[DFT-PBEsol] Pb2SiGe3 [P3m1] (remark: without LO-TO splitting): highest optical phonon frequency at Γ = 305 1/cm
[LDA (VWN)] Pt6Ag2B [Fm-3m] (remark: doubtful): electronic DOS in a window of about ±0.2 eV centered on the Fermi energy = 0.869 states/eV per atom
[DFT-PBEsol] TiAlC2 [P4/mmm]: θD from elastic constants = 798.0 K
[DFT-PBEsol] sodalite-type Mg4P6N12S: mean atomic volume = 12.4 Å³ per atom [experimental value: volume 12.37 Å³/atom (diffraction)]
[DFT-HSE06] ilmenite NiTiO3 [R-3], +1.5% uniaxial strain along [1-100] (remark: not the ground state): minimum optical phonon frequency ω_min at the Γ point (imaginary modes negative) = 188.8 1/cm
[HISS] BaCd3O4 [Cmmm]: largest normal-mode wavenumber at the simulation cell's Brillouin-zone center = 585.2 1/cm
[DFT-HSE06] CdLaAg2 [R-3m]: minimum optical phonon frequency ω_min at the Γ point (imaginary modes negative) = 47.11 1/cm
[MN15] SrClBr [P4/nmm]: mean atomic volume = 31.0 Å³ per atom
[DFT-PBEsol] BeCdHgS3 [Cm]: minimum optical phonon frequency ω_min at the Γ point (imaginary modes negative) = 37.51 1/cm
[r2SCAN+rVV10] CaPd2PGe [I4mm]: electronic DOS in a window of about ±0.2 eV centered on the Fermi energy = 0.438 states/eV per atom
[DFT-r2SCAN] Zn3Hg2Te5 [R3m]: direction-averaged hole mass mh (harmonic mean) = 0.131 m0
[DFT-HSE06] TiGeO4 [I-4m2], -1.2% (110) biaxial strain: mean atomic volume = 10.8 Å³ per atom